IrCo3Sb4P4 [P1] was studied in sX-LDA, where its calculated energy gap equals 0.0 eV.
A (010)-oriented slab of AlIrLa (approximately 8 Å thick, indexed in the ordered unit cell, with In on the outermost Al sites) was studied in HSE06 hybrid DFT, where its calculated energy gap equals 0.0 eV.
Li2Cs2SiO4 [P-1] was studied in HSE06 hybrid DFT, where its calculated energy gap equals 5.6 eV.
Within DFT-LDA, U3Ru2RhSn3 [P-6] is found to have a calculated energy gap of 0.0 eV.
A (101)-oriented slab of In2Co (film thickness ~8 Å) was studied in DFT-LDA, where its calculated energy gap equals 0.0 eV.
Within HSE06 hybrid DFT, a (110)-oriented Sn2InAg surface [P4/mmm] (4.7 Å thick layer) is found to have a calculated energy gap of 0.0 eV.
Within DFT (PBEsol), a (10-10)-oriented slab of VTl2AgCl6 (approximately 12 Å thick, indexed in the ordered unit cell, with I on the outermost Cl sites) is found to have a calculated energy gap of 0.0 eV.
Pd2RuO6 [P-31m] was studied in rVV10, where its calculated energy gap equals 0.0 eV.
Within r2SCAN+rVV10, a (100)-oriented AlInSrTe4 surface [P4/nbm] (12.4 Å thick layer) is found to have a calculated energy gap of 1.5 eV.
a (001)-oriented scheelite-type WBaO4 surface [I4_1/a] (9.4 Å thick layer) was studied in HSE06@PBE, where its calculated energy gap equals 6.3 eV.
In experiments on bulk CeCoGe3 (I4mm), the band gap is 0 eV (a metal, no gap). The (100) surface of CeCoGe3 [I4mm] (4.3 Å film) was studied in HSE06 hybrid DFT, where its calculated energy gap equals 0.0 eV.
The (001) surface of Na3Ca2TaO6 [Fddd] (4.9 Å film) was studied in HSE06 hybrid DFT, where its calculated energy gap equals 3.3 eV.
The (100) surface of Ba2CaReO6 [I4/m] (8.8 Å film) was studied in r2SCAN meta-GGA, where its calculated energy gap equals 0.0 eV.
Within HSE06 hybrid DFT, a (010)-oriented AuAsTe surface [Cm] (8.0 Å thick layer) is found to have a calculated energy gap of 0.0 eV.
Nb2HfSe6 [C2/m] was studied in r2SCAN+D3(BJ), where its calculated energy gap equals 0.0 eV.
Within HISS, a (11-20)-oriented PtMg4Si2 surface [R-3m] (6.6 Å thick layer) is found to have a calculated energy gap of 0.0 eV.